Calculated properties

Compound	Symmetry	System	Theory	Remark	Result	expt.
Pb5STe4	I4/mmm, No. 139	-	GFN1-xTB (tight binding)	-	VRH shear modulus G 43.32 GPa; aggregate Young's modulus Y (VRH) 112.5 GPa; elastic constant C11 140.3 GPa; elastic constant C12 118.6 GPa; elastic constant C13 3.75 GPa; elastic constant C33 306.8 GPa	-
Ga2AsBr	R3m	-0.5% biaxial strain in the (0001) plane	rev-vdW-DF2	-	E_strained − E_unstrained 0.423 meV/atom; average in-plane stress (σxx + σyy)/2 (tensile > 0) -0.395 GPa	-
Al2Sn	Immm, No. 71	-	GGA-PBE	-	maximum distance from Al to its first-shell neighbors 3.219 Å	-
Hg2CdTe3	C2	+1.2% biaxial strain in the (001) plane	DFT-LDA	-	E_strained − E_unstrained 1.227 meV/atom; average in-plane stress (σxx + σyy)/2 (tensile > 0) 0.558 GPa	-
Nb2Se5	Pbam	-	MACE-MPA-0 (machine-learned potential)	-	VRH shear modulus G 6.74 GPa; aggregate Young's modulus Y (VRH) 15.44 GPa; polycrystalline Poisson's ratio ν (Hill average) 0.145; longitudinal acoustic velocity (polycrystalline average) 1.873 km/s; polycrystalline shear wave velocity 1.207 km/s; Debye temperature from elastic wave velocities 127.3 K	-
NiAs-type TiSe	P63/mmc	-	PW91	-	theoretical E_gap 0.00 eV	-
Sn3Zn	P6_3/mmc, No. 194	-	GGA-PBEsol	-	ΔEf 0.09 eV per atom	-
KNaCl2	P4/mmm, No. 123	-	r2SCAN meta-GGA	-	theoretical minimum vertical band gap 5.518 eV	-
TiGe	F-43m	on the lattice of SnGe	r2SCAN meta-GGA	-	compression modulus 34 GPa	-
cubic SrSnO3	Pm-3m	at 2.5 GPa	GW (G₀W₀@PBE)	-	theoretical E_gap 3.14 eV	SrSnO3 (Pnma) at ambient pressure: band gap 3.9 eV (powder, 295 K, UV-Vis-NIR reflectance)
ZnMgO2	R-3m, No. 166	+2% uniaxial strain along [1-100]	GGA-PBEsol	without LO-TO splitting	maximum zone-center phonon frequency (no LO-TO splitting) 530 cm^-1	-
VW2NbS8	Pmm2	+1.6% biaxial strain in the (010) plane	r2SCAN+D3(BJ)-ATM	-	theoretical E_gap 0.00 eV	-
Li7NaO4	R-3m, No. 166	-	MACE-MPA-0 (machine-learned potential)	without LO-TO splitting	maximum zone-center phonon frequency (no LO-TO splitting) 792 cm^-1	-
AlN	P63/mmc	-	rev-vdW-DF2	-	mass density 2.197 g/cc; average nearest-neighbor distance ⟨dNN⟩ 1.807 Å; lattice constant a 3.129 Å; c 7.306 Å; average of the 3 shortest interatomic distances from the Al site 1.807 Å	AlN (graphite-like (g-AlN), P63/mmc): a = 3.08 Å (film, few-monolayer epitaxial layer on nitrided Si(111)); AlN (wurtzite, P63mc): density 3.3 g/cm³ (298 K)
NiPdPtFe	Pmmm, No. 47	-4.5% biaxial strain in the (010) plane, other dimensions held	GGA-PBEsol	-	DOS near EF (about ±0.2 eV) 0.934 states/eV per atom; average vF 3.178 10⁵ m/s; spin polarisation in the vicinity of the Fermi level -49.95 %; largest atomic spin magnetic moment 2.993 Bohr magnetons; E_strained − E_unstrained 94.59 meV/atom; average in-plane stress (σxx + σyy)/2 (tensile > 0) -28.73 GPa	-
V2FeNi3Ga2	Pn-3m	-	GGA-PBE	-	theoretical k-mesh bandgap (can be wider than the actual bandgap, values under 0.1 eV given as 0) 0.00 eV	-
bcc Fe	Im-3m	-	GGA-PBE	-	mass density 8.167 g/cc; average nearest-neighbor distance ⟨dNN⟩ 2.452 Å; lattice constant a 2.832 Å; average of the 8 shortest interatomic distances from the Fe site 2.452 Å	density 7.87 g/cm³ (α, bcc, 298 K), a = 2.87 Å (α)
TaWO4	Cmmm	-	DFT-LDA	-	DOS near EF (about ±0.2 eV) 0.424 states/eV per atom	-
AgLa3SiS7	P6_3, No. 173	-0.75% uniaxial strain along [0001]	HSE06 hybrid DFT	-	theoretical minimum vertical band gap 2.969 eV	-
Ni3PtGeSi	P3m1, No. 156	-	PET-OMat-S (machine-learned potential)	-	compression modulus 193 GPa	-
monoclinic Ga2O3	-	+3% uniaxial strain along [010]	GGA-PBE	-	maximum distance from Ga to its first-shell neighbors 2.154 Å; mean strain normal to the load axis -0.807 %	-
Ti2SeS	P-6m2, No. 187	-	GGA-PBE	-	DOS near EF (about ±0.2 eV) 0.602 states/eV per atom; average vF 2.403 10⁵ m/s	-
TiO2	Fm-3m, No. 225	on the lattice of ZrO2	r2SCAN meta-GGA	-	lowest zone-center optical phonon frequency (negative if imaginary) -243.2 cm^-1	-
Sn2AgLaO6	P4/mmm, No. 123	at 8 GPa	GGA-PBE	-	lattice constant a 3.988 Å; c 8.179 Å; mass density 7.405 g/cc; average nearest-neighbor distance ⟨dNN⟩ 2.165 Å	-
GaMnSe2Cl	P2/m, No. 10	-	GGA-PBEsol	not the ground state	atomic volume 22.1 Å³ per atom	-
Y2GeSiO7	Cm, No. 8	-	GGA-PBEsol	-	CBM effective mass 0.47 m_e	-
V2ZnCoO7	C2, No. 5	-	r2SCAN meta-GGA	-	theoretical k-mesh bandgap (can be wider than the actual bandgap, values under 0.1 eV given as 0) 1.30 eV	-
InGaLi2O4	C2/m, No. 12	-	GGA-PBEsol	-	ΔEf -1.89 eV per atom	-
GaInS2	Pm, No. 6	-	PBE+D3(BJ)	-	average of the 3 shortest interatomic distances from the S site 2.438 Å	-
Al5P2As3	R3m, No. 160	on the lattice of Ga5P2As3	GGA-PBEsol	-	theoretical E_gap 1.18 eV	-
AuCoSn2	P3m1	+1% biaxial strain in the (0001) plane	r2SCAN meta-GGA	doubtful: the average over energy may be far from the value at the Fermi level itself, and can even change the other way	DOS near EF (about ±0.4 eV) 0.633 states/eV per atom	-
Ge3SiC2	P3m1, No. 156	at 1 GPa	r2SCAN+rVV10	-	lattice constant a 3.036 Å; c 11.35 Å; mass density 4.947 g/cc; average nearest-neighbor distance ⟨dNN⟩ 1.972 Å; smallest first-neighbour distance of germanium 1.970 Å; maximum distance from Ge to its first-shell neighbors 2.509 Å	-